{"compound": "fcc Co", "method": "PBE", "density of electronic states g(E) within roughly 0.2 eV on either side of the Fermi level [states/eV per atom]": 1.178, "average vF [10⁵ m/s]": 3.730, "spin polarization ratio near the Fermi energy [%]": -73.53, "max. atomic spin moment ms [μB]": 1.738, "experiment": "Co (cubic close-packed (fcc), nanocrystalline, Fm-3m): ordered moment = 1.8 μB (film, 21.6 nm, for Co, 300 K, SQUID magnetometry)"}